Calculated properties

| Crystal | Symmetry | System | Method | Remark | Result | experiment |
|---|---|---|---|---|---|---|
| trigonal Ga2V3HfN2 | No. 156 | O substitutional on N (next to 3 Hf and 3 V), site fraction 1/8 | DFT (PBEsol) | - | unit-cell parameter a 2.978 Å; unit cell dimension c 12.86 Å; average of the 6 shortest interatomic distances from the doping site 2.137 Å; atomic volume change ΔΩ/Ω0 0.087 % | - |
| tetragonal Pt9NbSc2 | No. 123 | - | DFT (PBEsol) | - | unit-cell parameter a 3.953 Å; unit cell dimension c 11.86 Å | - |
| LiScSi2O6 | C2/c | N substituting for O (4-fold site), 1 in 24 | HSE06 hybrid DFT | - | unit-cell parameter a 9.876 Å; unit cell dimension b 9.011 Å; unit cell dimension c 5.365 Å; average distance from the dopant site to its nearest neighbor 1.715 Å; atomic volume change ΔΩ/Ω0 0.832 % | - |
| monoclinic ordered In0.875Ga0.125As0.625Sb0.375 | No. 6 | Ge substitutional on As (site 4 of 5), site fraction 1/10 | r2SCAN meta-GGA | - | unit-cell parameter a 6.211 Å; unit cell dimension b 4.384 Å; unit cell dimension c 17.68 Å; average of the 4 shortest interatomic distances from the doping site 2.569 Å; atomic volume change ΔΩ/Ω0 -0.108 % | - |
| La2Ni4SbAs3 | P-4m2 | Pb substituting for Sb, 1 in 4 | r2SCAN meta-GGA | - | unit-cell parameter a 4.292 Å; unit cell dimension c 9.717 Å; average of the 4 shortest interatomic distances from the doping site 2.561 Å; atomic volume change ΔΩ/Ω0 0.423 % | - |
| trigonal NbSn3TiS10 | No. 156 | - | r²SCAN+D3(BJ) | - | unit-cell parameter a 3.559 Å; unit cell dimension c 29.44 Å | - |
| triclinic ordered In0.5Ga0.5As0.375Sb0.625 | No. 1 | P substitutional on As (site 2 of 2), site fraction 1/6 | r2SCAN meta-GGA | - | unit-cell parameter a 6.199 Å; unit cell dimension b 8.677 Å; unit cell dimension c 9.731 Å; average of the 4 shortest interatomic distances from the doping site 2.504 Å; atomic volume change ΔΩ/Ω0 -0.679 % | - |
| rhombohedral AlKC2O6 | No. 148 | N substitutional on O, dopant: N, 16.7% | HSE06 hybrid DFT | - | unit-cell parameter a 4.735 Å; unit cell dimension c 18.22 Å; average distance from the dopant site to its nearest neighbor 1.308 Å; atomic volume change ΔΩ/Ω0 3.072 % | - |
| trigonal ZrScSi | No. 157 | Al substitutional on Si (next to 6 Sc and 3 Zr), site fraction 1/18 | r2SCAN meta-GGA | - | unit-cell parameter a 7.375 Å; unit cell dimension c 3.769 Å; average of the 9 shortest interatomic distances from the doping site 2.832 Å; atomic volume change ΔΩ/Ω0 0.478 % | - |
| Sr3Pd7Ag2 | C2/m | Ni substituting for Ag, 1 in 6 | r2SCAN meta-GGA | - | unit-cell parameter a 9.591 Å; unit cell dimension b 5.529 Å; unit cell dimension c 9.474 Å; average of the 6 shortest interatomic distances from the doping site 2.647 Å; atomic volume change ΔΩ/Ω0 -0.914 % | - |
| trigonal Sn4Ge2STe5 | No. 156 | - | r2SCAN meta-GGA | - | unit-cell parameter a 4.315 Å; unit cell dimension c 22.39 Å | - |
| 1T-titanium(IV) telluride | No. 164 | - | r²SCAN+D3(BJ) | - | unit-cell parameter a 3.787 Å; unit cell dimension c 6.519 Å; theoretical density 6.215 g/cc; average distance from each atom to its closest neighbor 2.762 Å; mean separation ⟨d⟩ between titanium and its 6 closest neighbors 2.762 Å | a = 3.79, c = 6.45 Å (CdI2 type), density 6.26 g/cm³ (CdI2 type, X-ray diffraction) |
| hcp copper | No. 194 | substitutional In atom, +1.5% biaxial strain in the (0001) plane, 1/36 doping | DFT (PBEsol) | - | unit-cell parameter a 2.562 Å; unit cell dimension c 4.135 Å; average of the 12 shortest interatomic distances from the doping site 2.619 Å; atomic volume change ΔΩ/Ω0 0.892 % | - |
| rutile-type silicon(IV) oxide | - | Na substitutional on Si, dopant: Na, 6.25% | r2SCAN meta-GGA | - | unit-cell parameter a 4.226 Å; unit cell dimension c 2.698 Å; average of the 6 shortest interatomic distances from the doping site 2.032 Å; atomic volume change ΔΩ/Ω0 3.034 % | - |
| CdZnSiO4 | Cm | In substituting for Zn (3-fold site), 1 in 4 | r2SCAN meta-GGA | - | unit-cell parameter a 10.57 Å; unit cell dimension b 5.672 Å; unit cell dimension c 6.743 Å; average of the 3 shortest interatomic distances from the doping site 2.061 Å; atomic volume change ΔΩ/Ω0 6.676 % | - |
| trigonal NiIr7Fe4 | No. 164 | Ru substitutional on Fe (site 1 of 2), dopant: Ru, 6.25% | r2SCAN meta-GGA | doubtful | unit-cell parameter a 2.689 Å; unit cell dimension c 25.71 Å; average of the 12 shortest interatomic distances from the doping site 2.668 Å; atomic volume change ΔΩ/Ω0 0.023 % | - |
| NdRu2Si2 | I4/mmm | - | DFT (PBEsol) | - | unit-cell parameter a 4.165 Å; unit cell dimension c 9.621 Å | a = 4.18, c = 9.731 Å (diffraction) |
| orthorhombic ordered Sn0.5Ge0.25Si0.25O2 | No. 44 | Pb substitutional on Sn (site 2 of 2), site fraction 1/8 | r2SCAN meta-GGA | - | unit-cell parameter a 6.430 Å; unit cell dimension b 6.487 Å; unit cell dimension c 6.003 Å; average of the 6 shortest interatomic distances from the doping site 2.109 Å; atomic volume change ΔΩ/Ω0 1.074 % | - |
| MgCdZn3Te5 | R3m | - | r2SCAN meta-GGA | - | unit-cell parameter a 4.426 Å; unit cell dimension c 54.61 Å; theoretical density 5.221 g/cc; average distance from each atom to its closest neighbor 2.680 Å; separation of the closest pair of atoms 2.638 Å | - |
| monoclinic HgSr2O2Br2 | No. 12 | - | HSE06 hybrid DFT | - | unit-cell parameter a 12.01 Å; unit cell dimension b 4.050 Å; unit cell dimension c 8.142 Å | - |
| cubic Cu2Pd6B | No. 225 | - | r2SCAN meta-GGA | - | unit-cell parameter a 7.917 Å | - |
| cubic AgPdSrBa | No. 216 | Ni substitutional on Ag, site fraction 1/8 | r2SCAN meta-GGA | - | unit-cell parameter a 7.745 Å; average of the 8 shortest interatomic distances from the doping site 3.255 Å; atomic volume change ΔΩ/Ω0 -1.394 % | - |
| rhombohedral GaYSe2 | No. 166 | - | HSE06 hybrid DFT | - | unit-cell parameter a 4.112 Å; unit cell dimension c 21.81 Å; theoretical density 4.939 g/cc; average distance from each atom to its closest neighbor 2.931 Å; separation of the closest pair of atoms 2.869 Å | - |
| monoclinic TaBa2Li3N4 | No. 15 | - | HSE06 hybrid DFT | - | unit-cell parameter a 11.22 Å; unit cell dimension b 5.643 Å; unit cell dimension c 11.03 Å; theoretical density 5.783 g/cc; average distance from each atom to its closest neighbor 2.146 Å; lattice angle β of the conventional cell 118.9 deg | a = 11.294, b = 5.678, c = 11.35 Å (single crystal, 298 K, single-crystal X-ray diffraction, on the paper's own axes) |
| TiW2NbO8 | Imm2 | - | r2SCAN meta-GGA | - | unit-cell parameter a 6.847 Å; unit cell dimension b 6.878 Å; unit cell dimension c 5.716 Å; theoretical density 7.853 g/cc; average distance from each atom to its closest neighbor 1.970 Å; separation of the closest pair of atoms 1.915 Å | - |
| hexagonal AgEuP | No. 194 | - | DFT (PBEsol) | - | unit-cell parameter a 4.311 Å; unit cell dimension c 7.801 Å | a = 4.395, c = 8.057 Å (diffraction) |
| triclinic Al2Ga6N3As5 | No. 1 | C substitutional on N (site 2 of 3), site fraction 1/6 | r2SCAN meta-GGA | - | unit-cell parameter a 3.625 Å; unit cell dimension b 6.462 Å; unit cell dimension c 12.29 Å; average of the 4 shortest interatomic distances from the doping site 2.009 Å; atomic volume change ΔΩ/Ω0 0.340 % | - |
| tetragonal Os2GdSi2 | No. 139 | Mo substitutional on Os, site fraction 1/10 | DFT (PBEsol) | - | unit-cell parameter a 4.107 Å; unit cell dimension c 9.866 Å; average of the 4 shortest interatomic distances from the doping site 2.477 Å; atomic volume change ΔΩ/Ω0 0.569 % | - |
| ordered Hf0.6Ti0.4Se2 | - | ultrathin sheet | DFT (PBEsol) | - | unit-cell parameter a 3.620 Å; unit cell dimension b 15.74 Å; vertical distance between the top and bottom atoms 3.225 Å | - |
| HgZnSSe | Cm | - | r2SCAN meta-GGA | - | unit-cell parameter a 7.033 Å; unit cell dimension b 4.061 Å; unit cell dimension c 20.52 Å | - |
| β-indium(II) selenide | - | Re substitutional on Se, dopant: Re, 6.25% | r²SCAN+rVV10 | - | unit-cell parameter a 4.022 Å; unit cell dimension c 16.25 Å; average of the 3 shortest interatomic distances from the doping site 2.788 Å; atomic volume change ΔΩ/Ω0 -3.744 % | - |
| monoclinic Ga3In3P2Sb4 | No. 8 | Si substitutional on In (site 3 of 3), site fraction 1/9 | r2SCAN meta-GGA | - | unit-cell parameter a 14.31 Å; unit cell dimension b 4.336 Å; unit cell dimension c 12.21 Å; average of the 4 shortest interatomic distances from the doping site 2.509 Å; atomic volume change ΔΩ/Ω0 -1.144 % | - |